First-principles data

Li2Si2O5 (Imm2) by DFT (r2SCAN) -> total magnetic moment per atom 0.0 μB/atom
Tl2Sr2O5 (Cmc21) by DFT (r2SCAN) -> volume 16 Å^3/atom
Y3Zr9Pt9Au3Sb14As2 (R3) by DFT (r2SCAN) -> volume 22 Å^3/atom
BeMoO4 (F-43m) by hybrid DFT (HSE06) -> volume 19 Å^3/atom
CuAuSiTe3 (P21), temperature: 600, bands: hse06, carriers: electrons, doping: 19 by r²SCAN's bands fitted to HSE06's (with spin-orbit coupling) -> band-gap energy of the bands employed, from HSE06 with spin-orbit coupling (SOC) 0.65 eV
LiTlGaSbO6 (R3) by hybrid DFT (HSE06) -> calculated E_g^dir 2.59 eV
BaNiO3 (Pn-3) by hybrid DFT (HSE06) -> calculated E_g^dir 1.99 eV, mass per unit volume 6.42 g cm⁻³, formation energy with respect to competing phases 345 meV per atom
Cu4Mo5O17 (P-1) by DFT (r2SCAN) -> volume 12 Å^3/atom [experimental value: volume = 12.15 Å³/atom (diffraction)]
SeO2 (Ama2) by r²SCAN+rVV10 -> total magnetic moment per atom 0.0 μB/atom
alumotantite (AlTaO4), temperature: 300 by hybrid DFT (HSE06) -> lattice contribution to the thermal conductivity at 300 K, maximum over all directions (Boltzmann transport, HSE06) 13.75 W/m-K, mean lattice contribution to the thermal conductivity at 300 K with all elements monoisotopic (Boltzmann equation, HSE06) 11.27 W/m-K, 4ph share of the total scattering rate of heat-carrying phonons at 300 K (HSE06 phonon BTE) 3.9 %, phonon MFP at 50% of cumulative κ_L at 300 K from the HSE06 Boltzmann transport equation 48.4 nm, lattice thermal conductivity along the a axis at 300 K from the Boltzmann transport equation with HSE06 13.75 W/m-K, HSE06-BTE κ_l ∥ b at 300 K 7.52 W/m-K [experimental value: AlTaO4 (C2/m): thermal conductivity = 3.9 W/(m K) (polycrystal, 94.5% dense, 298 K, laser flash with DSC heat capacity)]
PdBr2 (Pnnm) by DFT (r2SCAN) -> mass per unit volume 5.12 g cm⁻³, formation energy with respect to competing phases 25 meV per atom, E_coh per atom 2.66 eV/atom [experimental value: PdBr2 (P21/c): cohesive energy = 2.47 eV per atom (heats of formation); PdBr2 (amorphous): density = 5.173 g/cm³ (288 K)]
Nb2Ni (Fmmm), (117) face, non-spin-polarized by DFT (r2SCAN) -> surface energy γ 2.6 J m⁻²
BaAg5 (P6/mmm) by DFT (r2SCAN) -> lowest principal plasma energy 3.85 eV, ratio of the second-largest to the largest principal plasma energy 0.55, flat-surface absorptance averaged over the solar spectrum 27 %, localized surface plasmon resonance quality factor −ε_1/ε_2 at 1064 nm 1.49, optical reflectivity at a wavelength of 1064 nm 80 %, polarization contrast in reflectance at 1064 nm 20 points
RbTcN2 (Cmce) by DFT (r2SCAN) -> total magnetic moment per atom 0.0 μB/atom
LiBa2ReN4 (P21/m), element: N, hole: whole by r²SCAN, with a whole hole -> energy of the first inflection in the nitrogen K-edge XANES in the full core-hole (FCH) approximation 397.1 eV, energy of the first absorption maximum at the nitrogen K edge in the full-core-hole (FCH) approximation 397.6 eV, cross-section σ at the first nitrogen K-edge NEXAFS peak with a full 1s hole 1.758 Mb, position of the nitrogen K-edge absorption maximum in the full core-hole (FCH) approximation 397.6 eV
Pb3BiNiNb3O13 (P1), temperature: 300 by Boltzmann equation in PET-OMat, on a structure that the potential relaxed and DFT didn't -> mean relative phonon linewidth at 300 K (BTE, machine-learning potential) 6.80 %, relative coherence contribution to the lattice thermal conductivity at 300 K (BTE, machine-learned potential) 62.00 %, four-phonon scattering fraction for heat-carrying phonons at 300 K (BTE, MLIP) 14.0 %, Λ_50 at 300 K (phonon BTE, MLIP) 1.0 nm
PdAu2Si2Se6 (Pbam), temperature: 300 by derived from AMSET without the carriers' screening of phonons (r²SCAN's bands fitted to HSE06's, with spin-orbit coupling), and from the phonons' Boltzmann equation (r²SCAN+rVV10) -> ZT_max (p-type, T = 900 K, κ_ph scaled from 300 K) 0.64
BaZrN2 (P4/nmm), temperature: 300, bands: hse06, carriers: electrons, doping: 19 by AMSET without the carriers' screening of phonons (r²SCAN's bands fitted to HSE06's, with spin-orbit coupling) -> AMSET-predicted Seebeck coefficient α at 300 K for 10¹⁹ cm⁻³ electron doping -216 uV/K, (S²σ)_max (n-type, T = 300 K, AMSET) 3.4 μW/(cm K²), n-type PF_max at 300 K (AMSET, best axis) 5.0 μW/(cm K²), best-to-worst-axis S²σ ratio at 300 K from AMSET, at the electron concentration that maximizes the best-axis S²σ 1000, peak n-type ZT at 300 K with an assumed lattice thermal conductivity 0.10
MgHfN2 (R-3m), (10-14) face by r²SCAN+rVV10 -> surface energy γ 1.6 J m⁻²
YRu3B2 (P6/mmm), (21-31) face by r²SCAN+rVV10 -> surface energy γ 2.7 J m⁻²
TiS2 (Cmce) by hybrid DFT (HSE06) -> calculated E_g^dir 1.04 eV
KIn2PTe2 (P-4m2), temperature: 300, mass of: K, mass: 6.9 by Boltzmann equation in r²SCAN+rVV10, with K's mass set to 6.9 -> orientation-averaged phonon thermal conductivity at 300 K from the Boltzmann transport equation using r²SCAN and a modified mass for one element 3.22 W/m-K, phonon thermal conductivity κ_ph in the highest-κ direction at 300 K, from the Boltzmann equation with r2SCAN and a modified mass for one element 4.11 W/m-K, κ_lat along the lowest-conductivity axis (T = 300 K, BTE, r²SCAN, mass of one atomic species changed) 1.43 W/m-K, κ_lat anisotropy ratio (max/min) at 300 K from the r2SCAN phonon BTE with mass substitution on a single element 2.88, mean phonon thermal conductivity of the isotopically pure crystal at 300 K from the Boltzmann transport equation in r2SCAN, with the mass of one element altered 3.26 W/m-K, r²SCAN BTE mode-averaged phonon linewidth normalized by frequency at 300 K with mass substitution on one element 2.70 %
Si3As2O9 (P-62c) by DFT (r2SCAN) -> calculated energy gap 5.4 eV
K5InSe4 (Pbca), (210) face by r²SCAN+rVV10 -> surface energy γ 0.3 J m⁻²
BaLa2S4 (I-42d), (211) face by DFT (r2SCAN) -> surface energy γ 0.7 J m⁻²
Ba6SnNb4O18 (R-3m) by DFT (r2SCAN) -> heat of formation -3.1 eV/atom
Ni12B3P (Pm), (11-1) surface, no spin by DFT (PBEsol) -> surface energy γ 2.5 J m⁻²
Na3AgCu4O8 (C2/m), temperature: 300 by r²SCAN+U -> largest eigenvalue of κ_lat (r2SCAN+U, phonon BTE, T = 300 K) 25.87 W/m-K, orientation-averaged κ_ph at 300 K with all elements monoisotopic (Boltzmann transport, r2SCAN with a Hubbard U correction) 10.38 W/m-K, four-phonon contribution to the total scattering rate of heat-carrying phonons at 300 K (BTE, r2SCAN+U) 12.0 %, r2SCAN+U BTE phonon MFP at 50% thermal conductivity accumulation at 300 K 13.8 nm, a-axis lattice thermal conductivity κ_lat at 300 K (r2SCAN+U, phonon BTE) 2.51 W/m-K, b-axis κ_L at 300 K from the phonon BTE with r2SCAN+U 25.87 W/m-K
LiTaSe2 (R-3m) by hybrid DFT (HSE06) -> heat of formation -1.1 eV/atom
SnAs2Te4 (R-3m) by r²SCAN+rVV10 -> total magnetic moment per atom 0.0 μB/atom
KLi2Al3AsP3 (Imm2), (010) face by r²SCAN+rVV10 -> surface energy γ 0.8 J m⁻²
Mg3Ga2Sb2TeSe2 (Imm2) by r²SCAN+rVV10 -> calculated energy gap 1.4 eV